HSE06 hybrid DFT gives Ag2ZnPbTe4 (space group I-4) an atomic volume of 33.2 Å³/atom.

LDA+SOC gives trigonal BaSi2 (space group P-3m1) (-1.6% uniaxial strain along [11-20]) an electronic DOS in a window of about ±0.2 eV centered on the Fermi energy of 0.326 states/eV per atom and an average band velocity magnitude at EF of 5.797 10⁵ m/s.

DFT (PBEsol) predicts that RuPtZr2Si2 (space group No. 31) (remark: without LO-TO splitting) has a highest optical phonon frequency at Γ of 388 1/cm.

DFT (PBEsol) predicts that ZnNaCsS2 (space group No. 119) has an E_f of -0.95 eV/atom.

r2SCAN+rVV10 gives V2Sr3O6 (space group No. 139) an electronic DOS in a window of about ±0.4 eV centered on the Fermi energy of 0.365 states/eV per atom, a spin polarisation near the Fermi level of 80.22 % and a largest single-site spin moment (m_max) of 1.415 μB.

MACE-MPA-0 (machine-learned potential) gives Pd2Cl5F3 (space group No. 8) (remark: without LO-TO splitting) a highest optical phonon frequency at Γ of 545 1/cm.

LAK gives ZnNiTi4 (space group No. 123) an E_f of -0.21 eV/atom.

SevenNet-0 (machine-learned potential) predicts that Pt6TiIn (space group No. 123) has an atomic volume of 16.1 Å³/atom.

SevenNet-0 (machine-learned potential) gives Pb2GeSi7 (space group R3m) (remark: doubtful: it relaxed to a cell whose proportions differ from the given one's by over 8%) an E_f of 0.30 eV/atom.

r2SCAN meta-GGA predicts that Cr3Si-type PtTi3 ((111) plane strained biaxially by -2%) has an atomic volume of 15.5 Å³/atom. In experiments on unstrained PtTi3 (Pm-3n), the volume is 15.91 Å³/atom (diffraction).

DFT (PBEsol) gives ordered Sc0.5Al0.5N (space group No. 160) (under 12 GPa) an atomic volume of 11.6 Å³/atom.

N12 gives ordered Cd0.25Zn0.75Se0.25Te0.75 (space group No. 160) an E_f of -0.43 eV/atom.